AgMgCuS2 (Pccm), at 1.5 GPa by DFT-r2SCAN → D_calc 4.473 g cm⁻³, ⟨d_NN⟩ 2.313 Å, avg. NN distance at the Ag site (6 neighbors) 2.734 Å
BaNiSn3 (I4mm), -2% (001) biaxial strain by r²SCAN+SOC → mean density of states in a window of roughly ±0.2 eV centred on E_F 0.327 states/eV per atom, E_strain 8.038 meV per atom, average in-plane stress (tensile positive) -2.614 GPa
Cu3Sc3SiSe8 (P-4) by PET-OMAD-S (machine-learned potential) (remark: without LO-TO splitting) → highest phonon wavenumber at q = 0 (without LO–TO splitting) 404 cm⁻¹
NbAs (I4_1md), -1% (110) biaxial strain by DFT-r2SCAN → volume per atom 17.3 Å^3/atom; vs experimental value: unstrained NbAs (I41md): volume = 17.39 Å³/atom (diffraction)
Mg2ZnN2 (I4/mmm), +2% [100] uniaxial strain by DFT-HSE06 → theoretical minimum direct band gap 1.357 eV
zinc-blende GaAs, +4.5% strain along [001], no Poisson relaxation by DFT-PBEsol → E_strain 14.99 meV per atom, applied uniaxial stress (σ > 0 for tension) 4.581 GPa
Zr6AgIn (Pm-3) by DFT-r2SCAN → volume per atom 21.8 Å^3/atom
Sr2SnSiO6 (P2_1) by DFT-PBEsol → static relative permittivity 10.4
TaNb2Mo2Rh (I4mm) by DFT-HSE06 → formation energy -0.32 eV per atom
CdAgPO4 (I-4) by MACE-MPA-0 (machine-learned potential) → stiffness matrix element C44 12.86 GPa, Poisson's ratio ν_H in the Hill approximation 0.409, longitudinal wave velocity of the polycrystalline aggregate 3.827 km s⁻¹, speed of sound (shear waves, polycrystal) 1.499 km s⁻¹, Debye temperature from elastic wave velocities 197.9 K
Pt2AuZn3 (P4/mmm) by DFT-r2SCAN → volume per atom 14.7 Å^3/atom
Sn4SeTe3 (R-3m) by DFT-HSE06 → theoretical band gap E_g 0.00 eV
Ag2CuAuGa8 (I4/mmm) by vdW-DF-cx → volume per atom 18.3 Å^3/atom
Ag3CuAu2Sn2 (Amm2) by SevenNet-0 (machine-learned potential) → formation energy -0.03 eV per atom
MgPd2Cd3 (P6/mmm) by PET-OMat-S (machine-learned potential) (remark: without LO-TO splitting) → highest phonon wavenumber at q = 0 (without LO–TO splitting) 227 cm⁻¹
Nb3WO8 (R3m) by r²SCAN+D3(BJ) → D_calc 6.786 g cm⁻³, ⟨d_NN⟩ 2.030 Å, unit cell dimension a 5.851 Å, lattice parameter c 14.62 Å, average nearest-neighbor distance around Nb (CN = 6) 2.072 Å, average nearest-neighbor distance around W (CN = 6) 2.017 Å
KTaAs2 (I-42d), +1.6% (001) biaxial strain by evGW@r²SCAN → theoretical band gap E_g 1.28 eV
Na2YAgI5Br (P1) by DFT-r2SCAN (remark: without LO-TO splitting) → highest phonon wavenumber at q = 0 (without LO–TO splitting) 188 cm⁻¹
Cu3AsS2Se2 (C2) by DFT (LDA) (remark: doubtful: it includes the strain energy of another functional's geometry) → formation energy -0.21 eV per atom
MgHf2C (P63/mmc), on the lattice of MgTi2C by AM05+SOC → mean density of states in a window of roughly ±0.2 eV centred on E_F 0.729 states/eV per atom
MgPdZn (Amm2) by DFT-HSE06 → theoretical band gap E_g 0.00 eV
CuCl3 (C2/m), -2.4% [001] uniaxial strain by MACE-MPA-0+D3(BJ) (machine-learned potential) → volume per atom 21.8 Å^3/atom
Zn2PbO4 (Cmmm) by optB88-vdW → mean density of states in a window of roughly ±0.2 eV centred on E_F 0.163 states/eV per atom
SrScZn2Ga2 (P-3m1), lattice parameters set to SrYZn2Ga2 values by DFT (LDA) → mean density of states in a window of roughly ±0.2 eV centred on E_F 0.425 states/eV per atom